At the DFT-LDA level, MoSeTe (P63mc) shows a calculated VBM–CBM gap of 0.49 eV.
At the PBE0@PBE level, BaCd$_2$P$_2$ (P-3m1) shows a calculated VBM–CBM gap of 2.00 eV. When it is measured, the band gap is 1.46 eV (powder, photoluminescence).
At the HSE06@PBE level, Si$_2$CO$_6$ (C2) (uniaxial strain ∥ [010]: -1%) shows a calculated VBM–CBM gap of 8.11 eV.
At the GW (G0W0@PBE) level, KNbO3 (Pm-3m) (-2.4% uniaxial strain along [111]) shows a calculated VBM–CBM gap of 2.36 eV.
At the r²SCAN level, Pb2SSe (R-3m) (at 0.5 GPa) shows a calculated VBM–CBM gap of 0.51 eV. As measured, PbS0.5Se0.5 (alloy, Fm-3m) at ambient pressure has a band gap of 0.33 eV (300 K).
At the HSE level, a 2D slab of ZrSSe shows a calculated VBM–CBM gap of 1.45 eV.
According to GGA-PBE, CdMnSeTe (R3m) (spins alternating (10-10) planes) has a calculated VBM–CBM gap of 1.09 eV.
At the DFT-LDA level, TiPtSe2Te2 (P3m1) shows a calculated VBM–CBM gap of 0.00 eV.
At the GGA-PBE level, H$_2$TaNbO$_6$ (R32) shows a calculated VBM–CBM gap of 2.15 eV.
According to DFT-LDA, TaW$_2$N$_3$ (R32) (under biaxial strain of +3% in the (0001) plane) has a calculated VBM–CBM gap of 0.00 eV.
At the r²SCAN level, CuNi$_3$ (Pm-3m) (pressure: 4 GPa) shows a calculated VBM–CBM gap of 0.00 eV.
According to HSE, NaAuRe$_2$O$_8$ (I-4) (in the CuAuRe$_2$O$_8$ lattice) has a calculated VBM–CBM gap of 2.33 eV.
According to r2SCANh, CdGeTi2O6 (R3) (on the lattice of MgGeTi2O6) has a calculated VBM–CBM gap of 2.06 eV.
At the GW (G0W0@PBE) level, SnGeO$_4$ (Pmn2$_1$) shows a calculated VBM–CBM gap of 1.97 eV.
According to GGA-PBE, PdIr2GeSi2 (P4mm) (at 4 GPa) has a calculated VBM–CBM gap of 0.00 eV.
At the HSE06@PBE level, Mg$_2$Zn$_3$STe$_4$ (Cm) shows a calculated VBM–CBM gap of 2.31 eV.
At the GGA-PBEsol level, Ga$_5$AlP$_6$ (C222) (under biaxial strain of +1.2% in the (001) plane) shows a calculated VBM–CBM gap of 1.30 eV.
At the HSEsol level, In$_5$Al$_2$PAs$_6$ (Imm2) (under biaxial strain of -1.5% in the (001) plane) shows a calculated VBM–CBM gap of 1.04 eV.
According to PBE0@PBE, Ga3AlN4 (Cm) (+2% biaxial strain in the (001) plane) has a calculated VBM–CBM gap of 3.67 eV. In experiments on Al0.25Ga0.75N (alloy, amorphous), the optical gap is 4.1 eV (film, from transmission cutoff near 300 nm, UV-visible transmission).
At the GW (G0W0@PBE) level, trisodium arsenide (Na$_3$As) (Fm-3m) shows a calculated VBM–CBM gap of 0.72 eV.
According to PBE+D3, CaCd$_2$As$_2$ (P-3m1) has a calculated VBM–CBM gap of 0.32 eV.
At the r²SCAN level, PbGe$_3$S$_4$ (Pm) shows a calculated VBM–CBM gap of 1.08 eV.
At the GW (G0W0@PBEsol) level, CsKCl$_2$ (R-3m) (pressure: 2 GPa) shows a calculated VBM–CBM gap of 7.86 eV.
At the GGA-PBE level, PbAl$_2$TiO$_6$ (I-42m) (pressure: 10 GPa) shows a calculated VBM–CBM gap of 0.75 eV.